Simulation summary

monoclinic Cs2Li2MgCrTe4 (C2/m) | r2SCAN | maximum magnetic moment on an individual atom 3.68 μB
MgSiF6 (R-3) | DD-r2SCANH | offset of the lowest direct gap above the band gap computed with DD-r²SCANH 0.00 eV
Li2CaBeN2 (P21/c) | r2SCANh | computed Eg (direct) 2.56 eV | density 2.02 g/cm³
orthorhombic FePO4 (Pbca) | r2SCAN+U | maximum magnetic moment on an individual atom 3.85 μB | Js 0.00 T | FM stabilisation energy against the most favourable competing order -17 meV per magnetic atom [lab value: FePO4 (Pnma): ordered moment = 4.15 μB (for Fe, at 2 K, by neutron diffraction, on a powder)]
orthorhombic Gd(OH)3·H2O (Pmn21) | r2SCAN+rVV10 (remark: the magnetic order is undecided) | total magnetic moment per atom 0.00 μ_B/atom
tetragonal YFe2B2 (I4/mmm) | r2SCAN | E_form -0.34 eV per atom
hexagonal BaRhSb (P-6m2) | r2SCAN | maximum magnetic moment on an individual atom 0.21 μB | Js 0.05 T | abs(P(EF)) 8 % | FM stabilisation energy against the most favourable competing order 4 meV per magnetic atom
CdPd2F6 (Pmn21) | r2SCAN | maximum magnetic moment on an individual atom 1.32 μB | Js 0.00 T | FM stabilisation energy against the most favourable competing order -141.6 meV per magnetic atom